According to HSE06 hybrid DFT, Cu₂Se [Pn-3m] has a computed Eg^dir of 2.479 eV. In the lab, Cu2Se (fluorite, Fm-3m) shows a band gap of 1.2 eV (300 K, direct, uncertain).

At the mBJ level, OsSe₂ [Pnnm] shows a computed Eg^dir of 0.826 eV.

According to HSE06@PBE, Ga7AlN8 [Cm] (-1.5% uniaxial strain along [010]) has a computed Eg^dir of 3.196 eV.

According to PBE0@PBE, WN₂ [P6₃/mmc] (+2.4% [0001] uniaxial strain, lateral dimensions fixed) has a computed Eg^dir of 2.996 eV.

According to r2SCAN+D4, In2TeSe [Cm] has a computed Eg^dir of 0.904 eV.

According to GW (G0W0 from PBE), cubic TiO₂ [Fm-3m] has a computed Eg^dir of 2.803 eV. In experiments on TiO2 (anatase, I41/amd), the smallest direct gap is 3.5 eV.

At the HSE03 level, Sr₂TiSnO₆ [I4/m] (uniaxially strained by +1% along [110]) shows a computed Eg^dir of 4.117 eV.

At the GW (G0W0 from PBE) level, cubic CsI shows a computed Eg^dir of 5.805 eV. Experimentally, CsI (Pm-3m) has a band gap of 6.37 eV.

According to HSEsol, Cu₂O [Pn-3m] has a computed Eg^dir of 2.052 eV. As measured, Cu2O (Pn-3m) has a band gap of 2.1 eV (298 K).

At the GW (G0W0 from PBE) level, CsTlCl₂ [P-3m1] shows a computed Eg^dir of 5.683 eV.

At the GLLB-SC level, Sc2InN3 [Immm] (+2.25% shear strain between [100] and [010]) shows a computed Eg^dir of 3.238 eV.

At the HSE06@PBE level, tetragonal AgGaS₂ (biaxially strained by -1% in the (001) plane) shows a computed Eg^dir of 2.137 eV. Experimentally, unstrained AgGaS2 (chalcopyrite, I-42d) has a band gap of 2.7 eV (298 K).

According to PBE+D3(BJ), Al₄TeSe₂S [P3m1] (biaxially strained by +1.5% in the (0001) plane) has a computed Eg^dir of 1.364 eV.

According to DFT (PBE), Sn₂GeSi₃N₈ [Pm] (applied [010]–[100] shear of +2.25%) has a computed Eg^dir of 1.859 eV.

At the LAK level, a 2D form of In₅GaTe₂Se₄ shows a computed Eg^dir of 1.774 eV.

At the HSE06@PBE level, YGa2AlN4 [Pm] (-0.8% biaxial strain in the (001) plane) shows a computed Eg^dir of 3.030 eV.

At the r2SCAN meta-GGA level, TiSiO₄ [P-6m2] (uniaxially strained by +3% along [1-100]) shows a computed Eg^dir of 4.328 eV.

At the HSE06@PBE level, GeSi₃O₈ [C2/m] (+2% [001] uniaxial strain, lateral dimensions fixed) shows a computed Eg^dir of 5.984 eV.

At the HSEsol level, cubic PbZrO3 [Pm-3m] shows a computed Eg^dir of 3.403 eV.

At the HSE06@PBE level, a 2D form of Sb₂S₃ (uniaxially strained by +1.6% along a shortest lattice vector) shows a computed Eg^dir of 1.455 eV.

According to B3LYP, AlN [P63/mmc] (at 3 GPa) has a computed Eg^dir of 4.354 eV. In the lab, AlN (F-43m) shows a smallest direct gap of 5.93 eV (film, spectroscopic ellipsometry).

At the r2SCAN0 level, In₄AlBAs₆ [P3m1] shows a computed Eg^dir of 0.576 eV.

According to DFT (PBE), Cd₃Ga₂SnO₈ [Cm] has a computed Eg^dir of 0.421 eV.

At the r2SCAN meta-GGA level, marcasite-type RuSb₂ (remark: doubtful: the gap is so narrow that the bands may be crossed or inverted) shows a computed Eg^dir of 0.610 eV. As measured, it has a smallest direct gap of 0.79 eV (orthorhombic marcasite-type, single crystal, along c, infrared reflectivity).